Crystal & Symmetry & System & experiment & Method & Remark & Result \\
\hline
rhombohedral SnY$_{2}$C & R-3m & - & - & SCAN+rVV10 & - & density of states within about 0.4 eV of the Fermi energy 0.269 states/eV per atom \\
BaMo3Te3 & P63/m & - & - & HSE06 hybrid DFT & - & density of states within about 0.4 eV of the Fermi energy 0.336 states/eV per atom \\
tetragonal Cu$_{2}$USi$_{2}$ & I4/mmm & - & ordered moment = 2 μB (for U, neutron powder diffraction) & HSE12s & - & density of states within about 0.4 eV of the Fermi energy 0.308 states/eV per atom; DOS spin polarization near E$_{F}$ 27.44 %; largest local magnetic moment (spin contribution) 2.059 μB \\
cubic AuPtCa$_{2}$ & Fm-3m & Na replacing Ca, 1-in-16 replacement & - & HSE06 hybrid DFT & - & density of states within about 0.4 eV of the Fermi energy 0.337 states/eV per atom \\
tetragonal NiPdPt$_{2}$Fe$_{6}$ & P4mm & - & - & BLYP & - & density of states within about 0.4 eV of the Fermi energy 0.960 states/eV per atom; DOS spin polarization near E$_{F}$ -53.41 %; largest local magnetic moment (spin contribution) 2.968 μB \\
rhombohedral Ti$_{4}$Hf$_{4}$C$_{5}$ & R3m & Cl replacing C (site 3 of 3), 1-in-10 replacement & - & HISS & - & density of states within about 0.4 eV of the Fermi energy 0.300 states/eV per atom \\
cubic Ir$_{7}$Nb & Fm-3m & neutral missing Ir atom (next to 10 Ir and 2 Nb), periodic cell with 32 atoms & - & r2SCAN meta-GGA & - & density of states within about 0.4 eV of the Fermi energy 0.759 states/eV per atom \\
monoclinic MnYBaS$_{4}$ & P2$_{1}$/m & - & - & BEEF-vdW & - & density of states within about 0.4 eV of the Fermi energy 0.284 states/eV per atom; DOS spin polarization near E$_{F}$ 99.76 %; largest local magnetic moment (spin contribution) 3.418 μB \\
orthorhombic TaYN$_{2}$ & Pnma & Bi replacing Y, 1-in-8 replacement & - & DFT (PBEsol) & - & density of states within about 0.4 eV of the Fermi energy 0.261 states/eV per atom \\
tetragonal Pt$_{9}$Mg$_{2}$Sb & P4/mmm & Li replacing Mg, 1-in-8 replacement & - & optPBE-vdW & - & density of states within about 0.4 eV of the Fermi energy 0.665 states/eV per atom \\
tetragonal Ni$_{2}$CaBaSi$_{2}$ & P4mm & K replacing Ba, 1-in-4 replacement & - & TM & - & density of states within about 0.4 eV of the Fermi energy 0.707 states/eV per atom \\
tetragonal GaZn$_{2}$Ir$_{4}$Mg & P4/mmm & Pb replacing Ga, 1-in-4 replacement & - & DFT (PBEsol) & - & density of states within about 0.4 eV of the Fermi energy 0.530 states/eV per atom \\
TaNb2W4Mo & Pmmm & neutral W-on-Nb antisite, 32-atom cell & - & HISS & - & density of states within about 0.4 eV of the Fermi energy 0.408 states/eV per atom \\
δ1-molybdenum mononitride & - & Zn replacing Mo, doped with 12.5% zinc & - & r²SCAN+D3(BJ) & - & density of states within about 0.4 eV of the Fermi energy 0.411 states/eV per atom \\
PtTe2 & P-3m1 & Ta substituting for Pt, 1 in 9 & - & WC & - & density of states within about 0.4 eV of the Fermi energy 0.445 states/eV per atom \\
padmaite (BiPdSe) & - & Pt replacing Pd, 1-in-8 replacement & - & HSE06 hybrid DFT & - & density of states within about 0.4 eV of the Fermi energy 0.335 states/eV per atom \\
trigonal Al$_{5}$InN$_{3}$P$_{3}$ & P3m1 & neutral missing P atom (next to 1 Al and 3 In), periodic cell with 48 atoms & - & r²SCAN-L & - & density of states within about 0.4 eV of the Fermi energy 0.082 states/eV per atom \\
Nb4ZnAlC2 & P-6m2 & W substituting for Nb (site 1 of 2), 1 in 16 & - & r²SCAN+SOC & - & density of states within about 0.4 eV of the Fermi energy 0.437 states/eV per atom \\
PtCu3Al3 & R3m & - & - & vdW-DF2 & - & density of states within about 0.4 eV of the Fermi energy 0.336 states/eV per atom \\
WIrRh2 & Amm2 & - & - & r²SCAN+SOC & - & density of states within about 0.4 eV of the Fermi energy 0.652 states/eV per atom \\
cubic Au$_{2}$YMg & Fm-3m & Cd replacing Mg, 1-in-8 replacement & - & DFT (PBEsol) & - & density of states within about 0.4 eV of the Fermi energy 0.518 states/eV per atom \\
orthorhombic Cu$_{3}$Sr$_{2}$O$_{5}$ & Cmmm & C replacing O (site 1 of 3), doped with 10% carbon & - & HSE06 hybrid DFT & - & density of states within about 0.4 eV of the Fermi energy 0.232 states/eV per atom \\
rhombohedral AlCu$_{3}$Pt & R3m & - & - & r2SCAN meta-GGA & - & density of states within about 0.4 eV of the Fermi energy 0.376 states/eV per atom \\
monoclinic Zn$_{4}$Ba$_{3}$Ge$_{2}$ & C2/m & neutral missing Ge atom, periodic cell with 27 atoms & - & DFT (PBEsol) & doubtful: the average over energy may be far from the value at the Fermi level itself, and can even change the other way & density of states within about 0.4 eV of the Fermi energy 0.670 states/eV per atom \\